Simulation summary

Formula; Symmetry; Theory; Result; experiment
C12H8BrF3N2O3; #2; r2SCAN+rVV10; "m*_DOS (electrons) 12 m_e; effective DOS N_c (T = 300 K) 1e+21 cm⁻³; energy separation between the two lowest conduction bands 0.00 eV; m_h* 14 m_e; hole density-of-states effective mass 11 m_e; effective density of states for holes at T = 300 K 9.5e+20 cm⁻³"; -
LiCaUBr6; #163; r2SCAN+U shifted to the HSE06 gap; "long-wavelength refractive index 1.85; ion-clamped dielectric constant 3.43; refractive index n (λ = 589 nm) 1.91; long-wavelength refractive-index anisotropy 0.017; refractive-index anisotropy at 589 nm 0.017; Abbe number (ν_d) 19"; -
C4H12BrP; P63mc; r2SCAN+rVV10; V/N 11.3 A^3/atom; volume = 11.90 Å³/atom (295 K, diffraction)
K2Hg2IrO6; #12; r2SCAN meta-GGA; formation energy -0.93 eV/atom; -
MoCoNi; #44; r2SCAN meta-GGA; formation energy 0.08 eV/atom; -
BiOF; #166; r2SCAN meta-GGA; "modulus of the oxygen nuclear quadrupole coupling e²Qq/h 0.699 MHz; maximum oxygen nuclear quadrupole resonance (NQR) frequency 0.210 MHz; main component V_zz of the EFG tensor at F -0.51 ×10²¹ V/m²; quadrupole asymmetry parameter for fluorine 0.00"; -
PbNiCr2O8; #164; r2SCAN+U shifted to the HSE06 gap; "real part of the refractive index at 589 nm with the electric field perpendicular to c 2.37; c-axis refractive index at 589 nm 2.26"; -
CrBrF6; #4; r2SCAN+rVV10; "modulus of the bromine nuclear quadrupole coupling e²Qq/h 1159 MHz; maximum bromine nuclear quadrupole resonance (NQR) frequency 581 MHz"; -
Mg2RuGe; #194; r2SCAN meta-GGA; "Re(ε) at 633 nm -2.9; optical dielectric constant (imaginary part, 633 nm) 10"; -
EuCuF6; #148; r2SCAN meta-GGA; energy separation to the next valence band of the same spin 0.01 eV; -
NiAs-type AlP; #194; r2SCAN meta-GGA; "average Bader volume of Al 5.4 Å^3; average Bader volume of P 26.6 Å^3"; -
BaLa2Mg9; #166; r2SCAN meta-GGA; V/N 28.8 A^3/atom; -
Tl2DyBiS4; #10; r2SCAN+rVV10; m_e* 0.26 m_e; -
AgPtSbS3; P212121; r2SCAN meta-GGA; "shear modulus G 11.3 GPa; Young's modulus (Y) 30.1 GPa; Poisson ratio (ν) 0.33; ρ_calc 6.50 g cm⁻³; bulk modulus 24.3 GPa; universal anisotropy 1.9"; -
YMn2B2; #139; r2SCAN meta-GGA; formation energy -0.38 eV/atom; -
Sc3AuC; #140; r2SCAN meta-GGA; "avg. Bader charge (Sc) 1.62 e; avg. Bader charge (Au) -2.53 e; avg. Bader charge (C) -2.33 e"; -